Calculated properties

At the EAM (force field) level, CoCu2 (space group C2/m) shows a cell volume per atom of 11.6 Å3/atom.
At the DFT-PBEsol level, Li2 Nb1 O6 Ta1 (space group R-3) shows a heat of formation of -2.68 eV/atom.
At the DFT-HSE06 level, an ultrathin sheet of Mo1 S1 Se1 shows a computed Eg of 2.03 eV.
At the WC level, Cd1 Pb1 S2 (space group P4/mmm) shows a density of states within about 0.2 eV of the Fermi energy of 0.141 states/eV per atom.
At the DFT-PBEsol level, C1 Mo1 N1 Nb1 (space group P3m1) shows a cell volume per atom of 10.5 Å3/atom.
At the PET-OMat-S (machine-learned potential) level, an ultrathin sheet of indium monosulfide (remark: without LO-TO splitting) shows a highest Γ-point phonon frequency of 274 1/cm.
At the DFT-PBEsol level, wurtzite indium antimonide (space group P63mc) shows a cell volume per atom of 34.6 Å3/atom. In experiments on InSb (F-43m), the volume is 34.12 Å³/atom (diffraction).
At the PBE+D3 level, PbSiP2 (space group P3m1) shows a heat of formation of 0.04 eV/atom.
At the optB88-vdW level, ZrMoP (space group P-62m) (-1.6% biaxial strain in the (0001) plane) shows a N(EF) of 0.455 states/eV per atom.
According to DFT-PBE, Ba1 O6 Sr1 Zr2 (space group P4/mmm) (at p = 2 GPa) has a computed Eg (direct) of 3.517 eV.
At the DFT-PBE level, cubic potassium manganese fluoride shows a largest single-site spin moment (m_max) of 4.137 μ_B. As measured, KMnF3 (Pm-3m) has an ordered moment of 5 μB (perovskite, for Mn).
At the DFT-PBEsol level, C1 Hf2 Mo1 N2 (space group P3m1) (constrained to the Ti2MoCN2 lattice) shows a mean nearest-neighbour (NN) spacing of 2.105 angstrom and a mean Hf-site bond distance (CN = 6) of 2.140 angstrom.
At the DFT (LDA) level, Fe2 Ni1 Pt1 (space group P2/m) shows a density of states within about 0.2 eV of the Fermi energy of 0.907 states/eV per atom, a mean magnitude of the group velocity on the Fermi surface of 3.124 10⁵ m/s, a spin polarisation of the electronic states near the Fermi level of -28.89 % and a largest single-site spin moment (m_max) of 2.645 μ_B.
According to CHGNet 0.3.0 (machine-learned potential), Li1 Mg7 (space group P-6m2) (biaxial ε∥ = +1%, (0001) plane) has a lowest zone-centre optic mode frequency (negative when imaginary) of 73.36 1/cm.
At the DFT-PBEsol level, O3 Sb1 Tl3 (space group R3m) shows a lowest zone-centre optic mode frequency (negative when imaginary) of 20.16 1/cm, a mean high-frequency relative permittivity of 8.512 and a polarization-averaged long-wavelength refractive index of 2.918.
According to DFT-PBE, Ge1 In1 Sb1 Te4 (space group I-4m2) has a density of states within about 0.2 eV of the Fermi energy of 0.468 states/eV per atom.